DFT results

In experiments on unstrained WMoS4 (alloy, P63/mmc), the band gap is 1.4 eV (photoluminescence at ambient conditions). PBE+D3(BJ) predicts that WMoS4 [P-3m1] (+1.5% biaxial strain in the (0001) plane) has a calculated band gap E<sub>g</sub> of 0.68 eV.
r²SCAN gives Ta<sub>3</sub>Pt<sub>3</sub>Ge<sub>2</sub>Si [P-6] a calculated band gap E<sub>g</sub> of 0.00 eV.
Experiment gives unstrained GeSe (orthorhombic, Pnma) a band gap of 1.16 eV. r²SCAN gives GeSe (germanium monoselenide) [Pnma] (at the lattice parameters of GeS) a calculated band gap E<sub>g</sub> of 0.30 eV.
GGA-PBE gives Zr<sub>3</sub>WRu<sub>2</sub>Si<sub>3</sub> [Amm2] a calculated band gap E<sub>g</sub> of 0.00 eV.
In the lab, unstrained Cs3Bi2Br9 (layered vacancy-ordered triple perovskite, P-3m1) shows an optical gap of 2.58 eV (powder, 300 K, diffuse reflectance). HSE06@PBE gives Cs<sub>3</sub>Bi<sub>2</sub>Br<sub>9</sub> (cesium bismuth bromide) [P-3m1] (uniaxially strained by +3% along [1-100]) a calculated band gap E<sub>g</sub> of 3.09 eV.
When Ni3Sn4 (C2/m) at ambient pressure is measured, the band gap is 0 eV (metallic, no gap). GGA-PBE gives Ni<sub>3</sub>Sn<sub>4</sub> [C2/m] (pressure: 3 GPa) a calculated band gap E<sub>g</sub> of 0.00 eV.
HSE predicts that MgTiSe<sub>3</sub> [Cm] has a calculated band gap E<sub>g</sub> of 0.48 eV.
SCAN predicts that In7P5As2 [C2] (C2 order with 52% unlike pairs) has a calculated band gap E<sub>g</sub> of 0.62 eV.
HSE predicts that LiNbO3-type InFeO<sub>3</sub> (remark: not the ground state) has a calculated band gap E<sub>g</sub> of 3.05 eV.
vdW-DF predicts that W<sub>2</sub>CoPtP<sub>2</sub> [Pmn2<sub>1</sub>] ((001) in-plane biaxial strain of -1.5%) has a calculated band gap E<sub>g</sub> of 0.00 eV.
rev-vdW-DF2 gives ZrMoTe4 [P-6m2] (+1.5% biaxial strain in the (0001) plane) a calculated band gap E<sub>g</sub> of 0.00 eV.
GGA-PBE gives Cd2In3GaO8 [R-3m] (-1.6% biaxial strain in the (0001) plane) a calculated band gap E<sub>g</sub> of 1.03 eV.
LDA (VWN) gives Sb<sub>2</sub>Se<sub>2</sub>Te [R-3m] ((0001) in-plane biaxial strain of +1%) (remark: doubtful: the gap is so narrow that the bands may be crossed or inverted) a calculated band gap E<sub>g</sub> of 0.04 eV.
As measured, AlAs (cubic, F-43m) has a band gap of 2.16 eV (indirect). HSE predicts that wurtzite aluminum arsenide [P6<sub>3</sub>mc] has a calculated band gap E<sub>g</sub> of 2.43 eV.
r²SCAN predicts that In<sub>3</sub>GaSb<sub>2</sub>As<sub>2</sub> [P-4m2] has a calculated band gap E<sub>g</sub> of 0.00 eV.
GW (G₀W₀@PBE) predicts that ZrPtS<sub>4</sub> [P2/m] (uniaxially strained by +2.4% along [010]) has a calculated band gap E<sub>g</sub> of 1.19 eV.